First-principles data

[r2SCANh] RhCoAgF6 (No. 149): calculated energy gap = 2.9 eV
[HSEsol] TiIr5 (F-43m): calculated energy gap = 0.0 eV
[DD-r2SCANH] PWO (No. 141): calculated energy gap = 5.8 eV; vs expt.: PbWO4 (scheelite, I41/a): band gap 3.9 eV
[HISS] UGe3 (No. 221): calculated energy gap = 0.0 eV; vs expt.: band gap 0 eV (a metal, no gap)
[HSE06] LaAsO3 (No. 160) (remark: doubtful: two programs disagree under PBEsol): calculated energy gap = 5.3 eV
[HSE06] ZnSnPbSe3 (No. 156): calculated energy gap = 0.0 eV
[HSE06] Cu2SiSe3 (No. 14) (remark: doubtful: the k-points may have missed a band edge, or a crossing of bands): calculated energy gap = 2.0 eV
[HSE03] Ni7Fe3 (No. 12), ε_biax = +3% in the (001) plane: calculated energy gap = 0.0 eV
[r2SCAN] Sn2ZrHf5Ge (No. 38), -1.2% axial strain in the [010] direction: calculated energy gap = 0.0 eV
[r2SCAN] NbCs2I6 (No. 225), ε_biax = +2.4% in the (110) plane (remark: doubtful: a missing or small moment may come from starting with too little spin, or none): calculated energy gap = 0.0 eV
[PBEsol] Al5AgIrY (No. 12), uniaxially strained by +2% along [010], zero transverse strain: calculated energy gap = 0.0 eV
[LDA] C4H5N3Se5 (No. 2): calculated energy gap = 0.8 eV
[HSE06] CoAl (No. 62): calculated energy gap = 0.0 eV; vs expt.: CoAl (Pm-3m): band gap 0 eV (metallic, no gap)
[PBEsol+SOC] EuSrTi2O6 (I-42m), at 4 GPa: calculated energy gap = 0.0 eV
[r2SCAN+D3(BJ)] Al2MgP2 (No. 194): calculated energy gap = 0.0 eV
[SCAN] Ru2CuAl6 (C2/m), +2.4% uniaxial strain along [100]: calculated energy gap = 0.0 eV